DFT results

We ran DFT-PBE on BaTaSbO6 (space group P312) and found that its average electron effective mass is 0.57 m0.

When the (001) surface of B20 NiSi (space group P213) (4.5 Å film) is calculated with DFT-PBE, the mean NN distance is 2.298 angstrom, the slab thickness between the outermost nuclei is 2.844 angstrom and the shortest interatomic distance d_min is 2.281 angstrom.

When BGeLiO₄ (space group I4̄) is calculated with DFT-PBEsol, the ΔHf is -2.16 eV per atom.

We ran PET-OMat-S (machine-learned potential) on B2 CoGa (space group Pm3̄m) and found that its V/N is 12.0 Å3/atom. Experiment gives it a volume of 11.98 Å³/atom (diffraction).

When a B_{N} center (next to 6 Ti) in CN₂Ti₂Zr (space group P3m1) (12.5% B) is calculated with DFT-r2SCAN, the electronic DOS in a window of about ±0.4 eV centered on the Fermi energy is 0.303 states/eV per atom.

We ran DFT-r2SCAN on a Ge_{Sb} center (5-fold site) in LaPd₂Sb₂ (space group P4/nmm) (12.5% Ge) and found that its electronic DOS in a window of about ±0.4 eV centered on the Fermi energy is 0.412 states/eV per atom.

When MoN₂Ta (space group P3̄m1) is calculated with DFT-PBE, the electronic DOS in a window of about ±0.2 eV centered on the Fermi energy is 0.391 states/eV per atom and the Fermi-surface average of vF is 6.187 10⁵ m/s.

When a V_{N}⁰ center (site 5 of 6) in Al₂GaN₃ (space group P3m1) (48-atom cell, from the pure elements) is calculated with MACE-MPA-0+D3(BJ) (machine-learned potential), the formation energy E_f is 5.61 eV.

We ran DFT-PBEsol on a B20 cobalt monosilicide(001) slab (space group P2₁3) (8.8 Å film) and found that its mean NN distance is 2.288 angstrom, its slab thickness between the outermost nuclei is 7.276 angstrom and its shortest interatomic distance d_min is 2.266 angstrom.

When NiCu2Al (space group P3m1) is calculated with MACE-MPA-0 (machine-learned potential), the V/N is 12.3 Å3/atom.

We ran DFT-r2SCAN on an In_{Cd}⁰ center in cadmium indium selenide (space group P4̄2m) (28-atom cell, from the pure elements) and found that its formation energy E_f is 0.92 eV.

We ran PET-OMat-S (machine-learned potential) on RhRu₃ (space group Imm2) and found that its polycrystalline transverse sound velocity is 3.602 km/s and its θD from elastic constants is 497.0 K.

We ran DFT-r2SCAN on HfO₉SnSr₃Zr (space group Amm2) (remark: doubtful) and found that its hole effective mass (harmonic mean over directions) is 1.198 m0.

We ran DFT-PBEsol on a V_{O}⁰ center (next to 3 Mg and 1 Zn) in CdMgO₃Zn (space group P3m1) (36-atom cell) and found that its calculated energy of the lowest unoccupied state relative to the highest occupied state is 0.000 eV.

We ran HSE06@PBE on a sheet of BN (space group Fmm2) (5 layers) and found that its electron affinity is 1.61 eV. When BN (cubic, F-43m) is measured, the electron affinity is -0.3 eV.

We ran PBE0@PBE on a CaGaGeH(112̄0) slab (space group P3m1) (8.3 Å film) and found that its electron affinity is 2.93 eV.